## Co2FeGa3 (space group P4/mmm)
AM05 results
density of states N(E) averaged over approximately EF ± 0.2 eV: 0.628 states/eV per atom
degree of spin polarisation around EF: -29.24 %
max. atomic spin moment ms: 0.278 Bohr magnetons

## BrGeSr (space group R-3m)
HSE06 results
remark: doubtful: the gap is so narrow that the bands may be inverted
harmonic average of the effective mass of holes over crystal directions: 0.874 m0

## AlSiY (space group I41md)
HSE06 results
calculated bandgap: 0.00 eV

## antiperovskite InNSc3 (space group Pm-3m), under uniaxial strain of -3% in the [111] direction
HISS results
calculated bandgap: 0.00 eV

## theta-Al2O3, under uniaxial strain of +2.4% in the [100] direction
PBEsol results
remark: without LO-TO splitting
highest Γ-point phonon frequency: 821 cm-1
experiment: unstrained Al2O3 (corundum, R-3c): highest zone-centre phonon = 751 cm⁻¹ (ceramic, Raman backscattering)

## L21 GeNi2Zn
r²SCAN results
formation energy per atom: -0.21 eV/atom

## Ta4N3 (space group I4/mmm)
HSE06 results
min. optical phonon freq. at Γ (imag. as negative): 94.59 cm-1

## ordered TiCuSiAs0.5P0.5 (space group P4mm)
LAK results
average volume per atom: 14.4 A^3/atom

## In3AlAs4 (space group Pmm2)
r²SCAN results
formation energy per atom: -0.44 eV/atom

## ScSi4TiZr4 (space group P4/m)
PBEsol results
remark: without LO-TO splitting
highest Γ-point phonon frequency: 413 cm-1

## Pb2Ru (space group I4/mcm)
HSE06 results
density of states N(E) averaged over approximately EF ± 0.2 eV: 0.509 states/eV per atom

## BaGe3Pd (space group I4mm), at 2 GPa
optB88-vdW results
density of states N(E) averaged over approximately EF ± 0.2 eV: 0.399 states/eV per atom

## GaNiSn (space group F-43m)
SevenNet-l3i5 (machine-learned potential) results
longitudinal wave velocity of the polycrystalline aggregate: 3.893 km/s
aggregate shear-wave velocity VS: 1.654 km/s
Debye temperature from elastic wave velocities: 212.7 K

## Ba2BiTaO6 (space group R-3), +2% biaxial strain in the (10-10) plane
PBEsol results
remark: doubtful: two programs disagree under PBEsol
ε(0): 114.6

## C15 Co2Nb (space group Fd-3m), (001)-plane biaxial strain: +3%, cell clamped out of plane
PBEsol results
remark: without LO-TO splitting
highest Γ-point phonon frequency: 321 cm-1

## Si2Ta3Zr (space group Fmm2)
PBEsol results
remark: doubtful
direction-averaged Drude plasma frequency: 3.972 eV

## LiO (space group P42/mnm)
PBEsol results
average volume per atom: 9.7 A^3/atom
experiment: LiO (P63/mmc): volume = 8.47 Å³/atom (diffraction)

## Br2Cl2GeNa2 (space group Cmmm), under uniaxial strain of +2% in the [010] direction
r²SCAN results
min. optical phonon freq. at Γ (imag. as negative): -35.60 cm-1
ε∞ (isotropic average): 3.439
orientationally averaged refractive index in the long-wavelength limit: 1.855

## CsNaH4N2 (space group Pm)
PBEsol results
formation energy per atom: -0.35 eV/atom

## wolframite-type MoNiO4 (space group P2/c), under uniaxial strain of +2.4% in the [100] direction
rMS-RPBEl results
remark: not the ground state
net spin moment: 0.33 μB per atom

## CuScZnZr (space group P4mm), lattice fixed to that of ScZrAuZn
HSE06 results
density of states N(E) averaged over approximately EF ± 0.2 eV: 0.832 states/eV per atom
⟨vF⟩: 2.406 10⁵ m/s

## Cu2In (space group Cmcm), biaxially strained by +1.5% in the (001) plane
WC results
calculated bandgap: 0.00 eV

## BGa3In2P6 (space group Pmm2)
PBE0+SOC results
calculated lowest direct band-gap energy E_dir: 1.786 eV

## MgSc3Pd2 (space group P4/mmm)
PBEsol results
min. optical phonon freq. at Γ (imag. as negative): 81.91 cm-1

## Au3SnBi2 (space group I4/mmm)
HSE12s results
remark: without LO-TO splitting
highest Γ-point phonon frequency: 117 cm-1

## CsNaSe (space group P-6m2), lattice fixed to that of CsNaS
DD-RSH-CAM results
calculated lowest direct band-gap energy E_dir: 3.610 eV

## CaLa2O4 (space group Fd-3m)
HSE06 results
electron effective mass: 0.79 m0

## AlAsGa2Sb2 (space group I-4m2)
PBEsol results
formation energy per atom: 0.02 eV/atom

## OSr (space group F-43m), lattice fixed to that of BaO
LDA results
ε∞ (isotropic average): 3.382
orientationally averaged refractive index in the long-wavelength limit: 1.839
refractive index difference ne − no: 0.000
experiment: unstrained OSr (Fm-3m): refractive index = 1.802 (extrapolated to infinite wavelength); unstrained OSr (rock-salt, Fm-3m): electronic permittivity = 3.2

## CaRh2Zn2B (space group P4/mmm)
PBEsol+DMFT results
calculated bandgap: 0.00 eV

## Ga4Mn (space group Im-3m)
HSE06 results
density of states N(E) averaged over approximately EF ± 0.4 eV: 0.233 states/eV per atom
max. atomic spin moment ms: 2.998 Bohr magnetons
experiment: ordered moment = 0.8 μB (cubic PtHg4 type, for Mn, 1.5 K, neutron powder diffraction)

## CuPtY2 (space group Amm2)
PBEsol results
average volume per atom: 21.2 A^3/atom